Task: estimate the PET-OMat-S+D3(BJ) (machine-learned potential) result for the potassium magnesium copper sulfide KMgCuS₂ [P2/c] (at a pressure of 4.5 GPa).
Answer: atomic volume 19.5 A^3/atom

Q: What does vdW-DF-C09 give for Nb2CrMn [Fm-3m]?
A: The calculated E_gap is 0.00 eV.

Q: What does DFT (PBEsol) give for ST12 germanium (shear strain of +1.12% between the [110] and [001] directions)?
A: The calculated lowest direct band-gap energy E_dir is 0.415 eV.

Q: What does DD-r2SCANH give for the potassium tin hydride K₂SnH₆ [Fm-3m]?
A: The calculated E_gap is 3.59 eV.

Q: What does hybrid DFT (HSE06) give for BaTiS₃ (barium titanium sulfide) [R-3c]?
A: The calculated E_gap is 0.71 eV.
In experiments on BaTiS3 (quasi-1D hexagonal, P63cm), the band gap is 0.35 eV (polarised infrared transmission).

Q: What does LAK give for the barium copper silver oxide Ba₂CuAgO₈ [P1] (remark: doubtful: it includes the strain energy of another functional's geometry)?
A: The E_f is -1.23 eV/atom.

Task: estimate the mBEEF result for NiO (nickel(II) oxide) [R-3m].
Answer: maximum local spin moment 1.571 μB
Experimentally, it has an ordered moment of 2 μB (rhombohedral, for Ni, neutron diffraction).

Q: What does DFT (PBEsol) give for F1 Li2 Rb1 Te1 [P4/mmm]?
A: The atomic volume is 22.9 A^3/atom.

Task: estimate the HSE06+BSE result for the sodium scandium silver chloride NaScAg₂Cl₆ [R3] (+0.75% equibiaxial strain in (0001)).
Answer: electron–hole binding energy of the lowest direct excitonic state 1.154 eV, first bright exciton energy E_X 3.296 eV and n_BSE(589 nm) 1.937

Task: estimate the DFT (PBEsol) result for Cd3 S2 Se4 Sn3 [P-3m1].
Answer: Hill shear modulus 27.27 GPa, Hill-averaged Young's modulus 71.90 GPa, stiffness matrix element C11 97.81 GPa, stiffness matrix element C12 46.40 GPa, stiffness matrix element C13 52.37 GPa and stiffness matrix element C33 96.18 GPa

Q: What does MACE-MPA-0 (machine-learned potential) give for Sc2Pt2Ni2ZnIn [P-4m2] (remark: doubtful: the cell and its end members may not have kept one structure)?
A: The energy relative to the composition-weighted average of ScPtNiZn and ScPtNiIn in their I-4m2 forms is 11.96 meV/atom.

Q: What does DFT (PBEsol) give for Nb₈Pd intermetallic [I4/mmm]?
A: The bulk modulus is 191 GPa.

Q: What does mTASK give for the scandium indium nitride ScInN₂ [R-3m] (at a pressure of 3 GPa)?
A: The calculated E_gap is 2.92 eV.

Task: estimate the MACE-MPA-0 (machine-learned potential) result for Y3Ni2CuAl3 [P-62m].
Answer: E_f -0.55 eV/atom

Task: estimate the OFR2 result for zinc-blende beryllium sulphide (+2% equibiaxial strain in (110)).
Answer: atomic volume 14.8 A^3/atom

Task: estimate the DFT (r2SCAN) result for the titanium indium aluminum carbide Ti₄InAlC₂ [P-6m2].
Answer: phonon-limited basal-plane resistivity at room temperature 8.640 μΩ-cm, 300 K lattice-scattering resistivity along c 46.61 μΩ-cm, electron-phonon mass enhancement parameter λ 0.146 and electron MFP at room temperature 16.82 nm

Q: What does PET-OMat-S (machine-learned potential) give for Ca2 H1 N2 [C2/c]?
A: The atomic volume is 15.0 A^3/atom.

Q: What does DFT-LDA give for Fe3Ge [Pm-3m] (+1.6% biaxial strain in the (001) plane, other dimensions held)?
A: The calculated E_gap is 0.00 eV.

Q: What does DFT (r2SCAN) give for h-ZrRuP [P-62m]?
A: The cell parameter a is 6.441 Å, the unit-cell parameter c is 3.813 Å, the theoretical density is 8.118 g/cm3 and the nearest-neighbor distance averaged over all atoms is 2.545 Å.
Experiment gives it a = 6.459, c = 3.778 Å (powder X-ray diffraction).

Task: estimate the PET-OMAD-S (machine-learned potential) result for As4 In5 Sb1 [I-4m2].
Answer: stiffness matrix element C44 31.71 GPa, Poisson's ratio from the Hill-averaged bulk and shear moduli 0.296, empirically estimated Vickers hardness 3.506 GPa, speed of sound (longitudinal, polycrystalline) 3.780 km s⁻¹, transverse acoustic velocity v_T in polycrystalline form 2.034 km s⁻¹ and Debye temperature from elastic constants 218.9 K

Q: What does MS2 give for zinc-blende MgSe [F-43m]?
A: The calculated E_gap is 3.36 eV.
As measured, it has a band gap of 4.05 eV (zinc blende, 300 K).

Q: What does DFT (PBEsol) give for Al2 O8 Pb1 Si2 [P-3]?
A: The Hill shear modulus is 39.70 GPa, the Hill-averaged Young's modulus is 105.1 GPa, the stiffness matrix element C11 is 176.2 GPa, the stiffness matrix element C12 is 83.25 GPa and the stiffness matrix element C13 is 63.01 GPa.

Q: What does DFT (r2SCAN) give for the rubidium yttrium chloride Rb₃YCl₆ [R-3] (remark: doubtful)?
A: The directional harmonic mean hole mass ⟨1/m_h*⟩⁻¹ is 4.908 m_0.

Task: estimate the SOGGA11 result for SrAu₂Sn intermetallic [R-3m].
Answer: average DOS within approximately ±0.2 eV of the Fermi level 0.371 states/eV per atom and avg. Fermi velocity v_F 8.853 10⁵ m/s

Task: estimate the rev-vdW-DF2 result for Ta₂Pd intermetallic [P4/nmm].
Answer: average DOS within approximately ±0.2 eV of the Fermi level 0.810 states/eV per atom

Q: What does HSE06+D3 give for HfPtSSe3 [P3m1] (+3% biaxial strain in the (0001) plane)?
A: The calculated lowest direct band-gap energy E_dir is 1.521 eV, the strain energy E_s is 21.01 meV/atom and the average in-plane stress (σ_xx + σ_yy)/2 (tensile > 0) is 4.785 GPa.

Task: estimate the hybrid DFT (HSE06) result for W₄Nb₃ intermetallic [R3m].
Answer: atomic volume 16.5 A^3/atom

Q: What does DFT (PBEsol) give for Ca₂Al₃ intermetallic [Immm]?
A: The lowest zone-centre optic mode frequency (negative when imaginary) is 80.55 cm⁻¹, the electron-phonon mass enhancement parameter λ is 0.481 and the electron MFP at room temperature is 6.617 nm.

Q: What does DFT (PBEsol) give for CoGe₂ (cobalt digermanide) [Pnnm]?
A: The electrical resistivity at 300 K is 32.4 μΩ-cm.
As measured, CoGe2 (phase not stated) has a resistivity of 35 μΩ cm.

Q: What does HISS give for Al1 C3 N1 Sn3 [Pm]?
A: The calculated E_gap is 2.53 eV.

Task: estimate the DFT (r2SCAN) result for ZnTiF6 [Fm-3m] (-1.5% biaxial strain in the (001) plane).
Answer: ε(0) 7.9

Q: What does DFT (r2SCAN) give for CrB-type YCo?
A: The lowest zone-centre optic mode frequency (negative when imaginary) is 93.09 cm⁻¹.